Compound	Space group	System	Method	Remark	Volume [Å³/atom]	experiment
TaAu	P4/nmm, no. 129	-	PBEsol	-	17	-
ZnO	R3m, no. 160	-	PBEsol	-	12	ZnO (P63mc): volume 11.90 Å³/atom (298 K, diffraction)
Mg2RhAl2In	C2/m, no. 12	-	r2SCAN	-	18	-
SnPb2CGe2	I-4m2, no. 119	-	HSE06	-	26	-
In2GaBSb4	Pmm2, no. 25	-	PET-OMAD-S (machine-learned potential)	-	28	-
ordered Be2Zn0.5Cd0.5Se3	P1, no. 1	-	PBEsol+D3(BJ)	-	19	-
Sr2TiGeO6	Fm-3m	-	PBEsol	-	11	-
scheelite ScVO4	-	-1.5% (001) biaxial strain	r2SCAN+rVV10	-	10	unstrained ScVO4 (I41/amd): volume 11.79 Å³/atom (296 K, diffraction)
Ir3Au	R-3m	-	PBEsol	-	15	-
BaNi2Ga2	I4/mmm, no. 139	-	vdW-DF2	-	22	-
Zr2Fe2Al	C2/m	-	OFR2	-	16	-
ordered NbZr0.5Ti0.5S2Se2	C2/m, no. 12	-	HSE06+D3(BJ)	-	20	-
ZnZrO3	R-3	-	SevenNet-0 (machine-learned potential)	-	12	-
RuO2	P42/mnm, no. 136	+2% (110) biaxial strain	r2SCAN+SOC	-	11	unstrained RuO2 (P42/mnm): volume 10.46 Å³/atom (diffraction)
ordered MnFe2Al0.5In2.5	I4/mmm, no. 139	-	HSE12	doubtful: it relaxed to a cell whose proportions differ from the given one's by over 8%	18	-
In3Al2As2Bi3	Imm2, no. 44	-	LDA	-	30	-